An isolated sheet of gallium(II) selenide (GaSe) was studied in DFT (PBE), where its reciprocal of the direction-averaged inverse hole effective mass equals 0.431 m0. Within AM05, BaPbZr2O6 in Amm2 (+1.5% biaxial strain in the (001) plane) (remark: doubtful) is found to have a reciprocal of the direction-averaged inverse hole effective mass of 1.415 m0. Within r2SCAN+D3(BJ)-ATM, minrecordite (C₂CaO₆Zn) is found to have a reciprocal of the direction-averaged inverse hole effective mass of 2.259 m0. Mg4HfSnO8 in P2/m was studied in DFT (PBEsol) (remark: doubtful), where its reciprocal of the direction-averaged inverse hole effective mass equals 1.412 m0. Within r2SCAN+rVV10, Ba₃O₉Ti₂Zr in Pmm2 (P = 3 GPa) (remark: doubtful) is found to have a reciprocal of the direction-averaged inverse hole effective mass of 1.317 m0. Within RPBE, indium gallium zinc oxide (InGaZnO₄) in R3m (remark: doubtful) is found to have a reciprocal of the direction-averaged inverse hole effective mass of 1.134 m0. Within DFT (LDA), Cs₂Se₂Te in Cmc2₁ (under uniaxial strain of +1.6% in the [010] direction) is found to have a reciprocal of the direction-averaged inverse hole effective mass of 1.231 m0. Within DFT (PBE), S₇SeSn₄ in R3m (under uniaxial strain of +1% in the [0001] direction) (remark: doubtful) is found to have a reciprocal of the direction-averaged inverse hole effective mass of 1.226 m0. TiSi4C5 in I-4m2 was studied in GFN1-xTB (tight binding), where its reciprocal of the direction-averaged inverse hole effective mass equals 1.097 m0, its shear modulus (VRH average) equals 92.61 GPa, its modulus of elasticity (Hill average) equals 238.7 GPa, its single-crystal elastic constant C11 equals 373.0 GPa and its single-crystal elastic constant C12 equals 72.30 GPa. zinc dichloride (ZnCl₂) in R-3m was studied in PBE+D3(BJ) (remark: doubtful), where its reciprocal of the direction-averaged inverse hole effective mass equals 1.762 m0. When unstrained MoS2 (2H, P63/mmc) is measured, the hole mass is 0.8 m_e (in the basal plane, 20 K, ARPES). 3R-molybdenum(IV) sulfide in R3m (-0.5% (0001) biaxial strain) was studied in DFT (r2SCAN), where its reciprocal of the direction-averaged inverse hole effective mass equals 0.671 m0. t-hafnium dioxide (-3.6% (100) biaxial strain) was studied in GLLB-SC (remark: doubtful), where its reciprocal of the direction-averaged inverse hole effective mass equals 1.478 m0. Within DFT (r2SCAN), Al₂GaInOS₅ in P1 (under biaxial strain of +3% in the (001) plane, other dimensions fixed) (remark: doubtful) is found to have a reciprocal of the direction-averaged inverse hole effective mass of 1.086 m0. SrBi2Ta2O9 in I4/mmm (-3% biaxial strain in the (001) plane, other dimensions held) was studied in DFT (r2SCAN), where its reciprocal of the direction-averaged inverse hole effective mass equals 1.640 m0, its total energy per atom referenced to zero strain equals 37.21 meV atom⁻¹ and its average in-plane normal stress (+ tensile, − compressive) equals -15.23 GPa. Within DFT (PBEsol), Mg₆S₇Zn in R-3m (under uniaxial strain of -1% in the [0001] direction) is found to have a reciprocal of the direction-averaged inverse hole effective mass of 0.919 m0, a total energy per atom referenced to zero strain of 0.771 meV atom⁻¹ and a longitudinal stress in uniaxial tension (+) or compression (−) of -1.340 GPa. AlGa₂N₃ in Immm (under uniaxial strain of -0.5% in the [001] direction) was studied in DFT (PBEsol), where its reciprocal of the direction-averaged inverse hole effective mass equals 0.580 m0, its total energy per atom referenced to zero strain equals 0.386 meV atom⁻¹ and its longitudinal stress in uniaxial tension (+) or compression (−) equals -2.197 GPa. O₆Pb₂SnTi in P4/mmm was studied in rSCAN, where its reciprocal of the direction-averaged inverse hole effective mass equals 0.503 m0. Within DFT (r2SCAN), PbCaTi2O6 in I-42m (remark: doubtful) is found to have a reciprocal of the direction-averaged inverse hole effective mass of 1.123 m0. NNbO in I4₁md was studied in DFT (PBE), where its reciprocal of the direction-averaged inverse hole effective mass equals 0.500 m0. GaIn₂N₅Sc₂ in R3m was studied in revPBE (remark: doubtful), where its reciprocal of the direction-averaged inverse hole effective mass equals 0.698 m0. Within DFT (PBEsol), barium metaantimonate (BaSb₂O₆) in P-31m (remark: doubtful) is found to have a reciprocal of the direction-averaged inverse hole effective mass of 2.610 m0. When unstrained NiPS3 (monoclinic layered honeycomb, C2/m) is measured, the ordered moment is 1.05 μB (for Ni, quoted from earlier experiment). Within DFT (r2SCAN), nickel thiophosphate (NiPS₃) in C2/m (-0.5% (001) biaxial strain) is found to have a reciprocal of the direction-averaged inverse hole effective mass of 1.005 m0 and a highest spin moment of any atom of 1.350 μ_B. SnSi4Ge5 in I-4 (+2% uniaxial strain along [100], other dimensions held) was studied in DFT (PBEsol), where its reciprocal of the direction-averaged inverse hole effective mass equals 0.122 m0, its total energy per atom referenced to zero strain equals 3.591 meV atom⁻¹ and its longitudinal stress in uniaxial tension (+) or compression (−) equals 2.578 GPa. Within DFT (r2SCAN), Hf₂KLaSe₆ in P4/mmm is found to have a reciprocal of the direction-averaged inverse hole effective mass of 0.537 m0, a single-crystal elastic constant C11 of 126.5 GPa, a single-crystal elastic constant C12 of 30.29 GPa, a single-crystal elastic constant C13 of 39.27 GPa and a single-crystal elastic constant C33 of 144.8 GPa. Within DFT (PBE), CsI₆PtRb in F-43m (remark: doubtful) is found to have a reciprocal of the direction-averaged inverse hole effective mass of 0.966 m0. Within DFT (PBEsol), AlInO₆Zn₃ in R3m (under biaxial strain of -3% in the (0001) plane, other dimensions fixed) is found to have a reciprocal of the direction-averaged inverse hole effective mass of 1.159 m0 and an average in-plane normal stress (+ tensile, − compressive) of -12.77 GPa. Within DFT (r2SCAN), Mg₂O₃Zn in P3m1 (-0.8% (0001) biaxial strain) is found to have a reciprocal of the direction-averaged inverse hole effective mass of 1.094 m0, a total energy per atom referenced to zero strain of 0.917 meV atom⁻¹ and an average in-plane normal stress (+ tensile, − compressive) of -1.560 GPa. HfO₈SiZr₂ in Amm2 (at the lattice parameters of HfZr₂GeO₈) was studied in DFT (PBEsol), where its reciprocal of the direction-averaged inverse hole effective mass equals 2.498 m0. B₂Mg₃O₆ in Pnnm (-3% (010) biaxial strain) was studied in DFT (PBEsol), where its reciprocal of the direction-averaged inverse hole effective mass equals 3.247 m0, its total energy per atom referenced to zero strain equals 18.37 meV atom⁻¹ and its average in-plane normal stress (+ tensile, − compressive) equals -10.61 GPa. Within GLLB-SC, GePbS₃Se in P1 (remark: doubtful) is found to have a reciprocal of the direction-averaged inverse hole effective mass of 0.510 m0. An isolated sheet of Ga₃SSeTe (biaxially strained in plane by +0.75%) was studied in DFT (LDA), where its reciprocal of the direction-averaged inverse hole effective mass equals 0.215 m0, its total energy per atom referenced to zero strain equals 0.820 meV atom⁻¹ and its average in-plane stress σ_2D (+ tensile, − compressive) equals 0.700 N/m. Within r2SCAN+D3(BJ), Al8Te4Se3S in P3m1 (-3.6% biaxial strain in the (0001) plane) is found to have a reciprocal of the direction-averaged inverse hole effective mass of 0.318 m0, a total energy per atom referenced to zero strain of 26.19 meV atom⁻¹ and an average in-plane normal stress (+ tensile, − compressive) of -4.464 GPa.